dibarium nitride (Ba₂N) (R-3m), +2.4% isotropic strain within the (0001) plane by MACE-MPA-0 (machine-learned potential) → volume 37 Å³ per atom; vs expt.: unstrained Ba2N (R-3m): volume 35.03 Å³/atom (293 K, diffraction)
LiBGeO₄ (I-4) by PBEsol → lowest optical phonon at the zone centre (negative if imaginary) 230.9 cm⁻¹, mean lattice thermal conductivity at 300 K 19.43 W/(m K), lattice thermal conductivity across the c axis at 300 K 19.65 W/(m K), lattice thermal conductivity along the c axis at 300 K 18.99 W/(m K), mean lattice thermal conductivity at 300 K with a single isotope of each element 20.19 W/(m K)
PdK₂C₂ (P-3m1), under uniaxial strain of +1.5% in the [0001] direction, other dimensions fixed by GLLB-SC (remark: doubtful) → hole mass (harmonic mean over directions) 0.878 m_e
alpha-elemental gallium, +5.4% [010]/[001] shear strain by PBE → density of states within about 0.2 eV of the Fermi level 0.228 states/eV per atom, mean Fermi velocity 7.397 10⁵ m/s, energy relative to the unstrained cell 6.121 meV/atom, shear stress 1.790 GPa
cubic aluminium antimonide, P = 2 GPa by PBEsol on HSE06 bands with spin–orbit coupling → electron mobility at 300 K (mean over directions) 353.6 cm²/(V s), hole mobility at 300 K (mean over directions) 498.7 cm²/(V s); vs expt.: AlSb (F-43m) at ambient pressure: electron mobility 200 cm²/(V s) (295 K, Hall mobility); AlSb (cubic, F-43m) at ambient pressure: hole mobility 420 cm²/(V s) (300 K)
HfPd2 (I4/mmm) by LDA → formation energy -0.9 eV per atom
zinc-blende SiGe (F-43m), -2.4% isotropic strain within the (001) plane by LDA → lowest optical phonon at the zone centre (negative if imaginary) 427.9 cm⁻¹
V₂W (Fd-3m) by r²SCAN → bulk modulus 248 GPa